K<sub>2</sub>RbOCl in P4/mbm was studied in MACE-MPA-0+D3(BJ) (machine-learned potential), where its volume per atom equals 27.8 Å³/atom.
Pd<sub>4</sub>Pt<sub>2</sub>TiZr in P4/mmm was studied in HISS, where its volume per atom equals 15.3 Å³/atom.
Within DFT-PBEsol, Sn<sub>4</sub>Pb<sub>4</sub>Se<sub>2</sub>Te<sub>3</sub>S<sub>3</sub> in Pm is found to have a volume per atom of 29.0 Å³/atom.
Within DFT-r2SCAN, GaIn<sub>3</sub>Sc<sub>2</sub>N<sub>6</sub> in C2/m is found to have a volume per atom of 11.7 Å³/atom.
HfLu<sub>3</sub>N<sub>4</sub> in Cmmm was studied in PET-OMat-S (machine-learned potential), where its volume per atom equals 12.8 Å³/atom.
Within DFT-PBEsol, Ga<sub>8</sub>Pt<sub>6</sub>Si in R-3 is found to have a volume per atom of 16.2 Å³/atom.
Within DFT-HSE06, Al<sub>2</sub>Si<sub>2</sub>O<sub>7</sub> in P2<sub>1</sub>/c is found to have a volume per atom of 10.4 Å³/atom.
FeTlS<sub>2</sub> in C2/m was studied in DFT-PBEsol (remark: not the ground state; doubtful), where its volume per atom equals 20.7 Å³/atom. Measurements on it find a volume of 23.69 Å³/atom (diffraction).
Y2CBr2 in C2/m was studied in HSE06+D3, where its volume per atom equals 24.0 Å³/atom.
Within Stillinger-Weber (force field), Hg<sub>2</sub>Cd<sub>5</sub>Zn<sub>3</sub>Se<sub>2</sub>Te<sub>8</sub> in Pm is found to have a volume per atom of 30.8 Å³/atom.
IrCoLa in Imma was studied in vdW-DF-cx, where its volume per atom equals 17.1 Å³/atom.
Within rev-vdW-DF2, ScSb3Se4Te2 in Pm is found to have a volume per atom of 28.1 Å³/atom.
Within DFT-PBEsol, Ga<sub>4</sub>Mn<sub>3</sub>YO<sub>12</sub> in Im-3 (remark: not the ground state) is found to have a volume per atom of 9.9 Å³/atom.
Within SevenNet-l3i5 (machine-learned potential), CaAgO2 in C2/m is found to have a volume per atom of 13.9 Å³/atom.
Within PET-OMat-S+D3(BJ) (machine-learned potential), Sn<sub>4</sub>TeS<sub>7</sub> in P3m1 is found to have a volume per atom of 24.0 Å³/atom.
Within DFT-HSE06, MoYN<sub>3</sub> in Pmc2<sub>1</sub> is found to have a volume per atom of 12.9 Å³/atom.